First-principles data

Formula  Symmetry  System  Functional  Remark  Result  measured
tungsten(IV) sulfide (WS2)  -  two-dimensional (2D) nanosheet, +1% biaxial strain in its plane  r²SCAN  without LO-TO splitting  highest optical phonon frequency at Γ 431 1/cm  -
thenardite (disodium sulfate)  Fddd  +3% uniaxial strain along [100]  WC  -  calculated E_gap 5.37 eV  -
LiNbO3  C2/m  -  RPBE  -  calculated direct gap E_g,dir 3.725 eV  LiNbO3 (R3c): smallest direct gap = 4.12 eV (optical absorption)
ordered InTe0.5S0.5  Fmmm  +3% biaxial strain in the (010) plane, other dimensions held  SevenNet-l3i5 (machine-learned potential)  -  strain energy per atom 7.433 meV/atom; average in-plane stress (tensile positive) 1.187 GPa  -
In3 O6 Sc1  R3  -2.25% biaxial strain in the (0001) plane, other dimensions held  GGA-PBEsol  -  average nearest-neighbour interatomic distance 2.068 Å; shortest O–neighbor distance in the first coordination shell 2.032 Å; maximum first-shell bond length around oxygen 2.242 Å  -
sodium tetrachlorobismuthate (NaBiCl4)  -  two-dimensional (2D) nanosheet  HSEsol  -  CBM depth below vacuum 4.52 eV  -
ordered KLi4Ta0.5Nb0.5O5  P1  -  HSE  -  calculated E_gap 5.73 eV  -
ordered AlP0.8As0.2  Cm  -  GFN1-xTB (tight binding)  -  cell volume per atom 21.5 A^3/atom  -
O7 Sc1 Si2 Y1  C2  -  GW (G₀W₀@PBE)  -  calculated direct gap E_g,dir 7.628 eV  -
ordered Sr0.5Ca0.5TiO3  I-42m  -3.6% biaxial strain in the (001) plane  AM05  -  directionally averaged hole effective mass (harmonic mean) 0.829 m_e  -
ordered GaP0.2Sb0.8  P4/mmm  at 3 GPa  r²SCAN  -  cell volume per atom 20.6 A^3/atom  -
Co1 Ge2 Hf1 Si2  R3m  -3% biaxial strain in the (11-20) plane  GGA-PBE  -  density of states N(E) averaged over approximately E_F ± 0.2 eV 0.272 states/eV per atom; average in-plane stress (tensile positive) -7.551 GPa  -
WMo2S6  -  sheet, +3.6% biaxial strain in its plane  RPBE+SOC  -  directionally averaged hole effective mass (harmonic mean) 1.865 m_e  -
ordered ReS1.5Se0.5  P3m1  -  optB88-vdW  -  cell volume per atom 18.7 A^3/atom  -
Y3Sc4GaN8  Pmmm  +2% uniaxial strain along [100], other dimensions held  GGA-PBEsol  doubtful: the gap is so narrow that the bands may be crossed or inverted  calculated direct gap E_g,dir 0.078 eV  -
Mo1 Ni2 Si2 Ti1  Pmc2_1  -  GGA-PBE  -  cell volume per atom 13.0 A^3/atom  -
Co1 Mo2 Ni2  I4mm  -  AM05  -  calculated E_gap 0.00 eV  -
Fe1 O6 Pb2 Zr1  Fm-3m  -  GGA-PBE  doubtful  average nearest-neighbour interatomic distance 2.100 Å; cell parameter a 7.978 Å; mean distance between the lead site and the 12 closest atoms 2.822 Å  -
Li1 Ru1 Sc2  Fm-3m  -  r²SCAN  -  lowest zone-center optical phonon frequency (negative if imaginary) 154.9 1/cm  -
Mn1 Nb1 P2  P-3m1  at 3 GPa  AM05  -  cell volume per atom 13.5 A^3/atom  -
ordered Ba0.5Sr0.5TiO3  P4/mmm  at 1.5 GPa  rev-vdW-DF2  -  average electron effective mass 0.57 m_e  -
Mn1 Ni1 Pd1 Pt1  Pmmm  -  PW91  -  net spin moment 1.25 μB/atom  -
Al1 N3 Y2  P-3m1  -  GGA-PBE  -  bulk elastic modulus 174 GPa  -
Nb1 Pt1 Se2 Te2  P2/m  -  PBE+D3(BJ)  -  cell volume per atom 23.9 A^3/atom  -
ordered Ga0.5Al0.5As0.5Sb0.5  Pmm2  -  GGA-PBE  -  E_form -0.26 eV/atom  -
Nb1 O6 Sn1 Sr2  I4/m  -  r²SCAN  -  density of states N(E) averaged over approximately E_F ± 0.2 eV 0.209 states/eV per atom  -
orthorhombic perovskite sodium trifluorozincate  -  +1.5% biaxial strain in the (001) plane  r²SCAN  doubtful  directionally averaged hole effective mass (harmonic mean) 1.631 m_e  -
Co3Pt2Cu3Al8  Pmm2  +1.2% biaxial strain in the (001) plane  GGA-PBEsol  -  cell parameter a 2.944 Å; b 5.982 Å; c 11.56 Å; crystallographic density D_x 7.941 g/cc; average nearest-neighbour interatomic distance 2.516 Å; shortest Pt–neighbor distance in the first coordination shell 2.602 Å  -
Hf1 Mg1  R-3m  -  DFT-LDA  -  cell volume per atom 20.5 A^3/atom  -
Nb1 O4 V1  Cmmm  -3% uniaxial strain along [100]  GGA-PBEsol  -  cell volume per atom 10.6 A^3/atom  -
Bi1 Cd1 Cl1 O2  Cmcm  -  GGA-PBEsol  -  crystallographic density D_x 7.246 g/cc; average nearest-neighbour interatomic distance 2.432 Å; cell parameter a 5.635 Å; b 11.53 Å; c 5.487 Å; mean distance between the cadmium site and the 4 closest atoms 2.234 Å  -
Hf5ZrN6  P-6m2  at 8 GPa  r²SCAN  -  cell parameter a 3.114 Å; c 16.14 Å; crystallographic density D_x 13.08 g/cc; average nearest-neighbour interatomic distance 2.240 Å; shortest Hf–neighbor distance in the first coordination shell 2.232 Å; maximum first-shell bond length around hafnium 2.245 Å  -